Computed values

| compound | symmetry | case | theory | remark | calculated E_gap [eV] | experiment |
|---|---|---|---|---|---|---|
| cubic CaTiO3 | Pm-3m | - | WC | - | 1.83 | CaTiO3 (Pnma): band gap 3.49 eV |
| AgNbO3 | Pm-3m | - | GW (G₀W₀@PBE) | - | 2.39 | AgNbO3 (phase not stated): band gap 2.8 eV (approximate) |
| monoclinic AlGaIn4N6 | Cm | - | HSE03 | - | 1.32 | - |
| orthorhombic Ba2O6TiZr | Pmm2 | at 9 GPa | DFT-HSE06 | - | 3.78 | Ba2O6TiZr (alloy, Pm-3m) at ambient pressure: band gap 3.3 eV (diffuse reflectance) |
| HfNiGe | F-43m | -2% biaxial strain in the (001) plane | DFT-HSE06 | - | 0.68 | - |
| tetragonal AsBaCa | I4/mmm | - | DFT-HSE06 | - | 0.00 | - |
| tetragonal Cd3SeTe2 | I-4m2 | - | DFT-PBEsol | - | 0.48 | - |
| 6H-CSi | P63mc | +1% biaxial strain in the (0001) plane | HSE06@PBE | - | 2.92 | unstrained CSi (6H, P63mc): band gap 3.03 eV (300 K) |
| PtPdSi | F-43m | on the lattice of PtNiSi | WC | - | 0.00 | - |
| orthorhombic ordered Ga0.5Al0.5As | C222 | - | HSE06@PBE | - | 1.66 | - |
| monoclinic AlGaIn2N4 | P21 | +4.5% shear strain between [100] and [010] | DFT-PBEsol | - | 0.76 | - |
| monoclinic ordered As2S1.5Se1.5 | Cm | - | PBE0@PBE | - | 1.76 | As2S1.5Se1.5 (amorphous): optical gap 2.0 eV |
| monoclinic ordered Ge0.25Si0.75 | Cm | +1.5% uniaxial strain along [100], other dimensions held | HSE06@PBE | - | 1.05 | - |
| rhombohedral C7Si6Sn | R3m | - | DFT-HSE06 | - | 1.61 | - |
| tetragonal BaO6PbSn2 | P4/mmm | - | DFT-PBEsol | - | 1.16 | - |
| orthorhombic Ag2F12HfMo | Cmmm | - | DFT-PBE | doubtful: the gap is so narrow that the bands may be crossed or inverted | 0.05 | - |
| collinsite (Ca2H4MgO10P2) | - | -2% biaxial strain in the (001) plane | PBE0@PBE | - | 8.45 | - |
| orthorhombic GeHfO8Si2 | Pmmm | +3.6% uniaxial strain along [100], other dimensions held | DFT-PBE | - | 1.38 | - |
| SnGeO4 | Cmmm | +1% biaxial strain in the (001) plane | DFT-PBEsol | - | 0.87 | - |
| monoclinic FTaV | Cm | +2% biaxial strain in the (001) plane | DFT (LDA) | - | 0.00 | - |
| tetragonal Ba2CaS6W | I4/m | - | DFT (LDA) | - | 0.25 | - |
| tetragonal AsMgNa | P4/nmm | - | DFT-PBEsol | - | 0.99 | - |
| monoclinic FeMoTi2 | P2/m | -2% uniaxial strain along [001] | DFT-PBE | - | 0.00 | - |
| monoclinic Mg3Pb3S8Zn2 | C2/m | - | DFT-PBEsol | doubtful: the cell isn't fully relaxed | 0.91 | - |
| rhombohedral Al2GaInSe6 | R3 | +1% uniaxial strain along [11-20] | HSE06@PBE | doubtful: the step to a band edge, which was taken from another method's bands, may not hold here | 0.92 | - |
| monoclinic O5TaV | Pm | on the lattice of TaNbO5 | DFT-HSE06 | - | 1.56 | - |
| α-NaAlO2 | R-3m | on the lattice of CuAlO2 | rSCAN | - | 2.58 | - |
| trigonal S2Zr | P-3m1 | - | HSEsol | - | 1.35 | band gap 1.68 eV (C6, indirect) |
| monoclinic Cl8Ge3 | P21/c | -1.6% uniaxial strain along [010] | HSE06@PBE | - | 2.50 | - |
| monoclinic Mo5N6Ta | C2/m | +2% biaxial strain in the (001) plane | DFT-PBE | - | 0.00 | - |
| monoclinic S3Se4TeW4 | Cm | - | rev-vdW-DF2 | - | 0.86 | - |
| rhombohedral CaF4Pb | R-3m | -1% biaxial strain in the (0001) plane | HSE06@PBE | - | 5.80 | - |